Simulation summary

Ge1 O8 Pb7 (space group Cm), +1% biaxial strain parallel to (001)
functional: rev-vdW-DF2
unit-cell edge length a: 5.146 Å
unit-cell parameter b: 4.981 Å
unit cell dimension c: 23.41 Å
ρ_calc: 9.136 g/cm³
mean nearest-neighbour (NN) spacing: 2.186 Å
shortest Ge–neighbor distance in the first coordination shell: 1.885 Å

intermetallic FeNiSn2 (space group P6/mmm)
functional: DFT-r2SCAN
net magnetic moment μ: 0.61 μB per atom

Zr2AsO (space group R-3m), at 7.5 GPa
functional: revPBE
remark: doubtful: the average over energy may be far from the value at the Fermi level itself, and can even change the other way
density of states within about 0.2 eV of the Fermi energy: 0.539 states/eV per atom

VMoSe2Te2 (space group P-6m2)
functional: r²SCAN+rVV10
remark: doubtful: it includes the strain energy of another functional's geometry
formation energy per atom: -0.53 eV per atom

TaZr2NbSi4 (tantalum zirconium niobium silicide) (space group Pmmm)
functional: DFT-PBE
B0: 141 GPa

Hg4Zn4S5Se3 (space group Cm), +2% uniaxial strain along [100]
functional: WC
E(ε) − E(0): 1.435 meV per atom
axial stress under uniaxial loading (tensile positive): 1.056 GPa

PtFeNi2 (space group Pmmm), on the lattice of MnFeNi2
functional: DFT-PBEsol
mean nearest-neighbour (NN) spacing: 2.399 Å
avg. NN distance at the Pt site (12 neighbors): 2.507 Å

intermetallic Pd5Hg (space group P3m1), +1% biaxial strain parallel to (11-20)
functional: DFT-PBE
V/N: 16.4 Å3/atom

Ge1 O2 Zn1 (space group Pmc21)
functional: WC
V/N: 14.7 Å3/atom

Sb4 Se1 Te5, sheet
functional: PBE0@PBE
ionization energy: 5.49 eV

Janus SnSSe (space group P3m1)
functional: optB88-vdW
calculated energy band gap: 0.57 eV
measured: SnSSe (alloy, P-3m1): band gap = 1.59 eV (nanostructure, diffuse reflectance)

O1 P2 Si2 (space group Cmc21), -1% biaxial strain parallel to (001)
functional: DFT-PBE
maximum first-shell bond length around oxygen: 1.683 Å
out-of-plane strain ε⊥ for the (001) orientation: 0.155 %

O2 Sr1 Te1 Zr1 (space group P4/mmm)
functional: DFT-PBE
remark: doubtful
directional harmonic mean hole mass ⟨1/mh*⟩⁻¹: 1.848 m₀

SiGe (space group R-3m), +3% uniaxial strain along [11-20], other dimensions held
functional: DFT-PBEsol
E(ε) − E(0): 9.285 meV per atom
axial stress under uniaxial loading (tensile positive): 4.515 GPa

zinc-blende ZnS, +3% biaxial strain parallel to (001)
functional: PET-OMat-S (machine-learned potential)
V/N: 20.7 Å3/atom
measured: unstrained ZnS (F-43m): volume = 19.84 Å³/atom (diffraction)

In2 Se1 Te1, sheet
functional: PBE0@PBE
calculated smallest valence-to-conduction band gap at the same k-point: 2.437 eV

BaBeTe2 (barium beryllium telluride) (space group P3m1)
functional: PET-OMat-S+D3(BJ) (machine-learned potential)
lowest zone-centre optic mode frequency (negative when imaginary): 10.75 1/cm

orthorhombic tridymite (SiO2) (space group C2221), -1% uniaxial strain along [010]
functional: DFT-PBE
effective mass of electrons: 0.55 m₀
measured: SiO2 (amorphous): electron mass = 0.5 m_e (film, tunnelling effective mass, thermally grown thin oxide, Fowler-Nordheim tunnelling)

FePtB (iron platinum boride) (space group Fmmm)
functional: DFT-PBE
density of states within about 0.2 eV of the Fermi energy: 0.601 states/eV per atom
spin polarization ratio near the Fermi energy: -40.08 %
largest local spin magnetic moment μ_spin: 2.474 Bohr magnetons

Pb2HfTiO6 (lead hafnium titanium oxide) (space group P4mm)
functional: MACE-MPA-0 (machine-learned potential)
E − E(Pmm2): -3.45 meV per atom

VMoN2 (vanadium molybdenum nitride) (space group P3m1), 19% unlike-species pairs, P3m1 ordering
functional: DFT-PBEsol
ρ_calc: 7.952 g/cm³
mean nearest-neighbour (NN) spacing: 2.085 Å
unit-cell edge length a: 2.782 Å
unit cell dimension c: 21.80 Å

Ge1 Sc2 Se2 Te2 (space group R3m), (0001) in-plane biaxial strain of +3%, no out-of-plane cell relaxation
functional: rVV10
remark: doubtful
E(ε) − E(0): 15.05 meV per atom

Pd5InAs (palladium indium arsenide) (space group P4/mmm), (001) in-plane biaxial strain of +3%, no out-of-plane cell relaxation
functional: DFT-PBEsol
mean nearest-neighbour (NN) spacing: 2.630 Å
shortest Pd–neighbor distance in the first coordination shell: 2.536 Å
maximum first-shell bond length around palladium: 2.906 Å

cadmium bromide (CdBr2), sheet, at the lattice parameters of CdCl2
functional: DFT-PBEsol
E_vac − E_CBM: 3.57 eV